Mg2Zn4Se3Te3 (P3m1)
functional: PBE
heat of formation: -0.66 eV atom⁻¹

NbNBr (P-3m1)
functional: PBE+D3(BJ)
heat of formation: -0.56 eV atom⁻¹

HfNbRu2Mo4 (P4/mmm)
functional: rSCAN
remark: doubtful: it includes the strain energy of another functional's geometry
heat of formation: 0.09 eV atom⁻¹

RuCoPtNi (Pmmm)
functional: PBE
heat of formation: 0.09 eV atom⁻¹

TaNbO5 (Pmm2)
functional: MACE-MPA-0 (machine-learned potential)
remark: doubtful
heat of formation: -2.85 eV atom⁻¹

MoO3 (Cmcm)
functional: rev-vdW-DF2
heat of formation: -2.06 eV atom⁻¹
observed: MoO3 (Pnma): formation enthalpy = -745.3 kJ/mol (298 K, Kubaschewski thermochemical tables)

cubic SrZrO3 (Pm-3m)
functional: PBE
heat of formation: -3.27 eV atom⁻¹
observed: SrZrO3 (Pnma): formation enthalpy = -1767.3 kJ/mol (298 K)

Pb2CGe (R3m)
functional: RPBE+D3
heat of formation: 0.97 eV atom⁻¹

SnAlS2F (P4/mmm)
functional: PBEsol
heat of formation: -1.36 eV atom⁻¹

GeTiO3 (P4mm)
functional: MACE-MPA-0 (machine-learned potential)
heat of formation: -2.31 eV atom⁻¹

ScInGa2O6 (P-3m1)
functional: MACE-MPA-0 (machine-learned potential)
heat of formation: -2.36 eV atom⁻¹

delafossite AuAlO2 (R-3m)
functional: LDA
remark: doubtful: it includes the strain energy of another functional's geometry
heat of formation: -2.23 eV atom⁻¹

InBPAs (R3m)
functional: PBEsol
heat of formation: 0.13 eV atom⁻¹

1T-MoTe2 (P-3m1)
functional: rev-vdW-DF2
heat of formation: -0.08 eV atom⁻¹
observed: MoTe2 (P21/m): formation enthalpy = -84 kJ/mol (powder, 298.15 K, quoted from O'Hare and Hope)

AgGaOS (P3m1)
functional: PBEsol
heat of formation: -0.55 eV atom⁻¹

W2TeMoO12 (Pmmm)
functional: PBEsol
heat of formation: -1.79 eV atom⁻¹